Experimentally, UAsS (P4/nmm) has a volume of 20.18 Å³/atom (diffraction). DFT (LDA) predicts that UAsS [I4/mmm, tetragonal] has a volume per atom of 18.6 Å^3/atom.

DFT-PBEsol predicts that BaAu3TlIn2 [Pm] has a volume per atom of 24.1 Å^3/atom.

rVV10 predicts that Mn₂SnS₆ [C2/m, monoclinic] has a volume per atom of 20.0 Å^3/atom.

DFT-PBEsol predicts that GaTaO4 [Pbcn] has a volume per atom of 10.6 Å^3/atom.

MACE-MPA-0 (machine-learned potential) predicts that Fe₆Ge₂P [P6̄2m, hexagonal] has a volume per atom of 11.8 Å^3/atom.

r2SCAN+rVV10 gives TaNbNi₂ [Imma, orthorhombic] a volume per atom of 14.2 Å^3/atom.

DFT-PBEsol predicts that Mg₃Ni₂PdGa₃ [P6̄, hexagonal] has a volume per atom of 14.9 Å^3/atom.

DFT-PBEsol predicts that Na₂Li₂ZrS₂O₂ [C2/m, monoclinic] has a volume per atom of 14.8 Å^3/atom.

PET-OMat-S (machine-learned potential) predicts that MnFe₃Co [Cmmm, orthorhombic] has a volume per atom of 11.4 Å^3/atom.

r2SCAN+D3(BJ) predicts that TiRe₂S₃Se₃ [Cm, monoclinic] has a volume per atom of 19.2 Å^3/atom.

MACE-MPA-0 (machine-learned potential) predicts that Zr6Al2P [P-62m] has a volume per atom of 20.0 Å^3/atom.

rVV10 gives AuSb₂S₂ [P2₁/m, monoclinic] a volume per atom of 24.7 Å^3/atom.

r2SCAN+D3(BJ)-ATM gives HfSn₄S₉Se [Cm, monoclinic] a volume per atom of 23.5 Å^3/atom.

Experiment gives AgAlS2 (I-42d) a volume of 20.80 Å³/atom (diffraction). DFT-r2SCAN predicts that chalcopyrite AgAlS₂ has a volume per atom of 21.2 Å^3/atom.

PET-OMAD-S (machine-learned potential) gives Mg2SnGeN4 [Pc] a volume per atom of 12.8 Å^3/atom.

DFT-PBEsol predicts that SrAs₃ [C2/m, monoclinic] has a volume per atom of 24.3 Å^3/atom.

When LuTaO4 (P2/c) is measured, the volume is 11.92 Å³/atom (diffraction). DFT-r2SCAN predicts that LuTaO₄ [I4₁/a, tetragonal] has a volume per atom of 11.9 Å^3/atom.

WC predicts that HfPdCu [P4/mmm, tetragonal] has a volume per atom of 15.5 Å^3/atom.

MACE-MPA-0 (machine-learned potential) predicts that FeNi2W [P4/mmm] has a volume per atom of 11.9 Å^3/atom.

MACE-MPA-0 (machine-learned potential) predicts that Sc5SiSeS4 [C2/m] has a volume per atom of 20.1 Å^3/atom.

EAM (force field) gives MoCo₃Al₂ [P4/mmm, tetragonal] (remark: doubtful: it relaxed to a cell whose proportions differ from the given one's by over 8%) a volume per atom of 13.8 Å^3/atom.

DFT-PBEsol predicts that Sb₄In₂Se₇SCl₂ [P1, triclinic] has a volume per atom of 24.3 Å^3/atom.

In experiments on TiZn3 (Pm-3m), the volume is 15.20 Å³/atom (diffraction). DFT-r2SCAN gives TiZn₃ [P6₃/mmc, hexagonal] a volume per atom of 14.4 Å^3/atom.

DFT-r2SCAN predicts that Sr₃Rh₄Zn₂ [C2/m, monoclinic] has a volume per atom of 22.2 Å^3/atom.

DFT-PBEsol gives Sc2Co3Cu4 [Fmmm] a volume per atom of 12.8 Å^3/atom.

DFT-r2SCAN predicts that ilmenite-type ZnTiO₃ [R3̄, rhombohedral] has a volume per atom of 10.4 Å^3/atom.

In the lab, InTaO4 (P2/c) shows a volume of 11.98 Å³/atom (diffraction). DFT-PBEsol gives InTaO₄ [C2/m, monoclinic] a volume per atom of 14.2 Å^3/atom.

SevenNet-l3i5+D3(BJ) (machine-learned potential) gives ZrPt₂S₆ [C2/m, monoclinic] a volume per atom of 18.9 Å^3/atom.

PET-MAD-S 1.6 (machine-learned potential) predicts that Sr₂Mg₆Sn₃ [P6̄2m, hexagonal] has a volume per atom of 28.2 Å^3/atom.

PET-OMAD-S (machine-learned potential) predicts that Cd₂Mg₂SSe₃ [Cm, monoclinic] has a volume per atom of 26.2 Å^3/atom.

DFT-r2SCAN predicts that NbNi₂Al [P6₃/mmc, hexagonal] has a volume per atom of 13.4 Å^3/atom.

DFT-r2SCAN gives BaSrPdGa [R3m, rhombohedral] a volume per atom of 36.5 Å^3/atom.